How well do first-principles methods describe Pr2OSe2 (P21/c)?

Volume
- calculated, DFT-HSE06: 23.93 Å³/atom
- calculated, DFT-r2SCAN: 24.08 Å³/atom
- experiment: 23.31 Å³/atom (diffraction)